r²SCAN predicts that MoPt4Ni3 (space group I4/mmm) (at 3 GPa) has a density of states within about 0.2 eV of the Fermi level of 1.262 states/eV per atom.
GGA-PBEsol gives Pt2Ag3 (space group I4/mmm) a density of states within about 0.2 eV of the Fermi level of 0.502 states/eV per atom, a shear modulus (Hill average) of 47.12 GPa, a Young's modulus (Hill average) of 129.7 GPa, an elastic constant C11 of 276.0 GPa, an elastic constant C12 of 111.8 GPa and an elastic constant C13 of 149.3 GPa.
r²SCAN gives Au5Cd (space group P-62m) a density of states within about 0.2 eV of the Fermi level of 0.267 states/eV per atom.
r²SCAN predicts that BaCuZn2 (space group Cmcm) (-0.75% uniaxial strain along [100]) has a density of states within about 0.2 eV of the Fermi level of 0.447 states/eV per atom, an energy relative to the unstrained cell of 0.225 meV/atom and a uniaxial stress, positive in tension of -0.522 GPa.
PBEsol+SOC predicts that hexagonal iron monogermanide (space group P6/mmm) has a density of states within about 0.2 eV of the Fermi level of 0.804 states/eV per atom, a largest spin moment on one atom of 1.354 μB and a largest orbital moment on one atom, in size of 0.045 μB. Experiment gives it an ordered moment of 1.7 μB (for Fe, roughly).
GGA-PBEsol gives Co2Sn3 (space group P63/mmc) a density of states within about 0.2 eV of the Fermi level of 0.739 states/eV per atom.
r²SCAN+D3(BJ) gives VHfTaS6 (space group R3) (on the lattice of VHfTaSe6) a density of states within about 0.2 eV of the Fermi level of 0.468 states/eV per atom, a spin polarisation near the Fermi level of 100 % and a largest spin moment on one atom of 1.805 μB.
SOGGA predicts that TiRu7 (space group Fm-3m) has a density of states within about 0.2 eV of the Fermi level of 1.053 states/eV per atom.